DFT results

Formula, Space group, System, measured, Functional, Remark, Result
TiNi8Rh3Pt5Zn2Al13, P1, -, -, r2SCAN meta-GGA, -, bulk modulus K 188 GPa
Sr2GaSbO6, "I4/m, no. 87", Na substitutional on Sr, -, "the study of a defect (r²SCAN, against HSE06's band edges, with one trapped carrier's self-interaction removed)", -, E_f(defect) at EF = (EV + EC)/2 for the most favorable chemical potentials 1.36 eV
orthorhombic palladium disulfide, -, -, "formation enthalpy = -78.21 kJ/mol, or -0.2702 eV/atom (298 K, experimental value quoted from the compilation of Kubaschewski et al.)", r2SCAN meta-GGA, -, ΔHf -0.34 eV per atom
Au17InAl18S36, "Amm2, no. 38", -, -, B3LYP, -, bandgap calculated with spin–orbit coupling (SOC) 1.76 eV; calculated density 5.74 g cm⁻³; energy relative to the most stable decomposition products 54 meV per atom
Be3Nb2N4, "P63/mmc, no. 194", -, -, HSE06 hybrid DFT, -, calculated lowest direct bandgap 1.98 eV; bandgap calculated with spin–orbit coupling (SOC) 1.58 eV
CsPt2Te3, "R-3m, no. 166", elements: metals, -, r²SCAN+rVV10, -, formation energy of the most stable exchange antisite pair 2.94 eV
CaZr22MoO24N16, Pm, -, -, r²SCANh, -, atomic volume 14.3 Å^3/atom
Fe3GaTe2 (iron gallium telluride), "P63/mmc, no. 194", -, "ordered moment = 1.68 μB (hexagonal layered van der Waals, for Fe, 3 K, vibrating sample magnetometry), saturation moment per atom = 0.8403 μB (single crystal, 3 K, vibrating sample magnetometry)", r2SCAN meta-GGA, the magnetic order is undecided, "highest magnetic moment on any atom 2.84 μB; magnetisation μ0M 0.69 T; Fermi-level spin polarization magnitude 13 %; lowest energy among non-FM spin configurations, referenced to FM 0.0 meV per magnetic atom"
K2Ra2BaO4, "Cm, no. 8", -, -, r2SCAN meta-GGA, -, ΔHf -2.10 eV per atom
Li6Cu7, "R-3m, no. 166", -, -, r2SCAN meta-GGA, -, bulk modulus K 60 GPa
chalcopyrite ZnSiP2, I-42d, -, formation enthalpy = -123.9 kJ/mol, r2SCAN meta-GGA, -, ΔHf -0.40 eV per atom
Ca2Al2Ge2Te, "P63/mmc, no. 194", -, -, r2SCAN meta-GGA, -, bulk modulus K 56 GPa
LiLa2MoO6, P21/c, -, -, r²SCAN+U, -, ΔHf -3.03 eV per atom
Pb4SF6, "R-3m, no. 166", -, -, HSE06 hybrid DFT, -, calculated lowest direct bandgap 2.98 eV
Cd2(C4H3O2N2)2(C2O4)·2H2O, "P21/c, no. 14", -, "volume = 10.64 Å³/atom (296 K, diffraction)", r²SCAN+rVV10, -, atomic volume 9.7 Å^3/atom
SrScZr2N4, "R-3m, no. 166", (01-15) slab, -, r2SCAN meta-GGA, -, surface energy γ 1.46 J/m^2